First-principles data

| compound | symmetry | system | expt. | theory | remark | result |
|---|---|---|---|---|---|---|
| HfCrN | P4/nmm | - | - | PBEsol | - | density of states within about 0.2 eV of the Fermi energy 0.529 states/eV per atom; VRH shear modulus G 136.9 GPa; Young's modulus (Voigt–Reuss–Hill average) 351.2 GPa; elastic tensor component C<sub>11</sub> 505.2 GPa; elastic tensor component C<sub>12</sub> 197.5 GPa; elastic tensor component C<sub>13</sub> 136.0 GPa |
| La<sub>2</sub>Ni<sub>3</sub> | Cmce | uniaxially strained by -1% along [001] | - | PBEsol | - | density of states within about 0.2 eV of the Fermi energy 0.845 states/eV per atom; strain energy 0.280 meV/atom; applied uniaxial stress (σ > 0 for tension) -0.386 GPa |
| SrRhIrGe<sub>2</sub> | I-4m2 | ε<sub>biax</sub> = +1.5% in the (110) plane, all other strains zero | - | HSE06 | - | density of states within about 0.2 eV of the Fermi energy 0.191 states/eV per atom |
| CoPtCu<sub>5</sub> | Cm | - | - | vdW-DF-cx | - | density of states within about 0.2 eV of the Fermi energy 0.716 states/eV per atom; degree of spin polarisation around E<sub>F</sub> -53.36 %; largest single-site spin moment (m<sub>max</sub>) 1.517 μB |
| Nb<sub>3</sub>MoN<sub>4</sub> | P-6m2 | - | - | r²SCAN | - | density of states within about 0.2 eV of the Fermi energy 0.267 states/eV per atom |
| CaAu<sub>4</sub>In<sub>2</sub> | I4/mmm | biaxially strained by -1% in the (100) plane | - | TASK | - | density of states within about 0.2 eV of the Fermi energy 0.240 states/eV per atom |
| Y<sub>4</sub>SeO<sub>2</sub> | R-3m | biaxially strained by +1% in the (11-20) plane | - | r²SCAN | - | density of states within about 0.2 eV of the Fermi energy 0.434 states/eV per atom; strain energy 2.220 meV/atom; mean in-plane stress σ<sub>∥</sub> (positive = tensile) 1.777 GPa |
| V<sub>6</sub>Pb<sub>2</sub>O | P-3m1 | - | - | PBEsol | - | density of states within about 0.2 eV of the Fermi energy 0.664 states/eV per atom |
| NaAu5Zn | I-4m2 | - | - | PBEsol | doubtful: the k-mesh, or the interpolation on it, may be too coarse | density of states within about 0.2 eV of the Fermi energy 0.195 states/eV per atom |
| FeIrPt6 | I4/mmm | - | - | r²SCAN | - | density of states within about 0.2 eV of the Fermi energy 0.721 states/eV per atom; degree of spin polarisation around E<sub>F</sub> 10.21 %; largest single-site spin moment (m<sub>max</sub>) 3.510 μB |
| LuScSi<sub>2</sub> | Amm2 | - | - | HSE06 | - | density of states within about 0.2 eV of the Fermi energy 0.397 states/eV per atom; mean magnitude of the group velocity on the Fermi surface 5.823 10⁵ m/s; VRH shear modulus G 75.58 GPa; Young's modulus (Voigt–Reuss–Hill average) 182.6 GPa; ν<sub>VRH</sub> 0.208; isotropic aggregate V<sub>P</sub> 5.838 km s⁻¹ |
| ZrS (zirconium monosulfide) | P4/nmm | uniaxially strained by -1% along [100] | - | HSE12s | - | density of states within about 0.2 eV of the Fermi energy 0.504 states/eV per atom; mean magnitude of the group velocity on the Fermi surface 5.745 10⁵ m/s |
| Si<sub>4</sub>Se<sub>5</sub>O | C2/m | - | - | WC | - | density of states within about 0.2 eV of the Fermi energy 0.323 states/eV per atom |
| Hf<sub>4</sub>TiAl<sub>3</sub> | Fmmm | biaxially strained by +4.5% in the (001) plane | - | HSE06 | - | density of states within about 0.2 eV of the Fermi energy 0.619 states/eV per atom |
| Pr<sub>2</sub>SeH<sub>4</sub> | R-3m | - | - | MGGAC | - | density of states within about 0.2 eV of the Fermi energy 1.330 states/eV per atom; degree of spin polarisation around E<sub>F</sub> 99.99 %; largest single-site spin moment (m<sub>max</sub>) 1.870 μB |
| Zr4N3 | C2/m | - | - | LDA | - | density of states within about 0.2 eV of the Fermi energy 0.380 states/eV per atom |
| Ni (nickel) | - | - | ordered moment 0.6 μB (fcc, for Ni, 0 K, neutron diffraction) | WC | - | density of states within about 0.2 eV of the Fermi energy 1.646 states/eV per atom; mean magnitude of the group velocity on the Fermi surface 2.847 10⁵ m/s; degree of spin polarisation around E<sub>F</sub> -79.40 %; largest single-site spin moment (m<sub>max</sub>) 0.653 μB |
| Zr<sub>4</sub>ZnC<sub>2</sub>Bi | P-6m2 | biaxially strained by +2% in the (10-10) plane | - | MS0 | - | density of states within about 0.2 eV of the Fermi energy 0.544 states/eV per atom |
| 1T-palladium diselenide | - | uniaxially strained by +2% along [1-100] | - | WC | - | density of states within about 0.2 eV of the Fermi energy 0.420 states/eV per atom; mean magnitude of the group velocity on the Fermi surface 5.732 10⁵ m/s; strain energy 2.260 meV/atom; applied uniaxial stress (σ > 0 for tension) 1.730 GPa |
| Sr4CoAg3 | R-3m | - | - | r²SCAN+rVV10 | not the ground state | density of states within about 0.2 eV of the Fermi energy 0.822 states/eV per atom; degree of spin polarisation around E<sub>F</sub> -10.28 %; largest single-site spin moment (m<sub>max</sub>) 1.962 μB |
| Ir<sub>3</sub>PdNi<sub>4</sub> | Pmm2 | - | - | PBEsol | - | density of states within about 0.2 eV of the Fermi energy 1.494 states/eV per atom |
| Sc<sub>3</sub>RuIr<sub>2</sub>Al<sub>3</sub> | P-62m | - | - | vdW-DF3-opt1 | doubtful | density of states within about 0.2 eV of the Fermi energy 0.773 states/eV per atom |
| TaPtS2Se2 | P2/m | - | - | r²SCAN+rVV10 | - | density of states within about 0.2 eV of the Fermi energy 0.508 states/eV per atom |
| UPSe | P4/nmm | - | ordered moment 1.35 μB (for U, 4 K, neutron powder diffraction) | r²SCAN | - | density of states within about 0.2 eV of the Fermi energy 0.834 states/eV per atom; degree of spin polarisation around E<sub>F</sub> 83.87 %; largest single-site spin moment (m<sub>max</sub>) 2.281 μB |
| CdCuTiSe<sub>4</sub> | I-4 | - | - | SG4 | - | density of states within about 0.2 eV of the Fermi energy 0.637 states/eV per atom |
| WPt<sub>6</sub>Sn | P4/mmm | - | - | r²SCAN | - | density of states within about 0.2 eV of the Fermi energy 0.791 states/eV per atom |
| InMnAu<sub>2</sub> | Fm-3m | - | - | r²SCAN | - | density of states within about 0.2 eV of the Fermi energy 0.362 states/eV per atom; mean magnitude of the group velocity on the Fermi surface 9.790 10⁵ m/s; degree of spin polarisation around E<sub>F</sub> -30.84 %; largest single-site spin moment (m<sub>max</sub>) 4.183 μB |
| MgBiF6 | C2/m | - | - | r²SCAN+D3(BJ) | - | density of states within about 0.2 eV of the Fermi energy 0.527 states/eV per atom |
| Ru<sub>7</sub>Al<sub>3</sub> | C2/m | pressure: 4 GPa | - | r²SCAN | - | density of states within about 0.2 eV of the Fermi energy 0.700 states/eV per atom |
| HfW2Se4Te2 | P3m1 | - | - | r²SCAN | - | density of states within about 0.2 eV of the Fermi energy 0.354 states/eV per atom |
| TiCo<sub>7</sub> | P-6m2 | - | - | MS-PBEl | doubtful | density of states within about 0.2 eV of the Fermi energy 0.933 states/eV per atom; degree of spin polarisation around E<sub>F</sub> -61.96 %; largest single-site spin moment (m<sub>max</sub>) 1.724 μB |
| VReSe<sub>2</sub>Te<sub>2</sub> | P-6m2 | using the MoReSe<sub>2</sub>Te<sub>2</sub> cell parameters | - | LDA | - | density of states within about 0.2 eV of the Fermi energy 0.723 states/eV per atom; degree of spin polarisation around E<sub>F</sub> -15.19 %; largest single-site spin moment (m<sub>max</sub>) 0.670 μB |